At the PBEsol level, a neutral Ga monovacancy (V_Ga) in GaAlPSb in R3m (biaxially strained by -2.25% in the (0001) plane (ordered-cell indices), supercell of 28 atoms) shows an electronic density of states near the Fermi level (within about 0.4 eV) of 0.234 states/eV per atom. At the MACE-MPA-0 (machine-learned potential) level, Hf4Zr2C3N3 in C2/m shows a volume of 12.3 Å^3/atom. At the PET-OMAD-S (machine-learned potential) level, an Al dopant on a Ga site (Al_Ga) (site 2 of 3) in Y2CuGa8 in Cmmm (substituted fraction x = 1/24) shows a substitution energy E_sub of 0.19 eV. According to HSE06@PBE, a two-dimensional crystal of Hg2SiO4 in Fddd (1L) has an electron affinity (EA) of 3.50 eV. According to PBE, FeScInS4 in Imma has a volume of 21.2 Å^3/atom. At the PBEsol level, an ordered In0.6Al0.4As(11-20) slab in R3m (4.2-Å-thick slab) shows an ionization potential (IP) of 5.33 eV. At the PBEsol level, the (11-20) surface of Mg2SSe in R-3m (9.4 Å film) shows an ionization potential (IP) of 4.89 eV. At the rev-vdW-DF2 level, alpha-germanium monosulfide shows a lattice parameter a of 10.60 Å, a unit-cell edge length b of 3.685 Å, a unit-cell edge length c of 4.283 Å, a density of 4.155 g cm⁻³, a mean distance to the closest neighbouring atom of 2.458 Å and an average interlayer spacing of 5.301 Å. In experiments on it, a = 10.47, b = 3.641, c = 4.297 Å (diffraction, on the paper's own axes) and the density is 4.2 g/cm³ (orthorhombic, B16 type).